monoclinic In₃AsP₂ (space group Cc) by r2SCAN+rVV10 -> formation energy -0.35 eV per atom
triclinic Cr₈O₂₁ (space group P-1) by r2SCAN+U -> formation energy -1.69 eV per atom; vs experiment: formation enthalpy = -4743.6 kJ/mol (298 K)
orthorhombic Au₂PbP₂ (space group Cmcm) by DFT (r2SCAN) -> formation energy -0.18 eV per atom
tetragonal BaPdTl₃ (space group I4mm) by DFT (r2SCAN) -> formation energy -0.42 eV per atom
beta-hafnium nitride iodide by optB86b-vdW -> formation energy -1.51 eV per atom
orthorhombic Co₂CuGe₂ (space group Pnma) by DFT (r2SCAN) -> formation energy 0.04 eV per atom
hexagonal Mg₅Ag₄ (space group P6₃/mcm) by DFT (r2SCAN) -> formation energy -0.16 eV per atom
orthorhombic SrLaAgS₃ (space group Pnma) by DFT (r2SCAN) -> formation energy -1.90 eV per atom
Tm4Rh7Ge6 (space group Im-3m) by DFT (r2SCAN) -> formation energy -1.04 eV per atom
cubic GeSi₇ (space group P-43m) by r2SCAN+rVV10 -> formation energy 0.00 eV per atom
SrAcRh (space group R-3m) by rev-vdW-DF2 -> formation energy -0.41 eV per atom
orthorhombic Cs₂HfO₃ (space group Cmcm) by DFT (r2SCAN) -> formation energy -2.70 eV per atom
Tb6PdSe5 (space group C2/m) by DFT (r2SCAN) -> formation energy -1.88 eV per atom
B2 cesium iodide, NM calculation by DFT (r2SCAN) -> formation energy -1.78 eV per atom; vs experiment: CsI (Pm-3m): formation enthalpy = -346.6 kJ/mol (298.15 K, evaluated thermochemical data)
B20 iron monosilicide by DFT (r2SCAN) -> formation energy -0.28 eV per atom; vs experiment: formation enthalpy = -80.3 kJ/mol (298 K)
orthorhombic CuHg₂InTe₄ (space group Pmn2₁) by r2SCAN+rVV10 -> formation energy -0.24 eV per atom
tetragonal FePd₅As (space group P4/mmm) by DFT (r2SCAN) -> formation energy -0.30 eV per atom
trigonal ScTe₂ (space group P-3m1) by r2SCAN+rVV10 -> formation energy -1.04 eV per atom
orthorhombic Mg₃CdO₄ (space group Pmn2₁) by DFT (r2SCAN) -> formation energy -2.44 eV per atom
tetragonal lanthanum dicarbide by DFT (r2SCAN) -> formation energy -0.32 eV per atom; vs experiment: formation enthalpy = -17 kcal/mol, or -0.246 eV/atom (298 K)
monoclinic Mn₅SnCl₁₂ (space group C2/m) by r2SCAN+U+rVV10 -> formation energy -1.53 eV per atom
monoclinic Sc₆Se₂S (space group P2₁/c) by DFT (r2SCAN) -> formation energy -1.24 eV per atom
orthorhombic Cd₂ZnSe₃ (space group Cmc2₁) by DFT (r2SCAN) -> formation energy -0.78 eV per atom
hexagonal Ti₆BAs₂ (space group P-62m) by DFT (r2SCAN) -> formation energy -0.88 eV per atom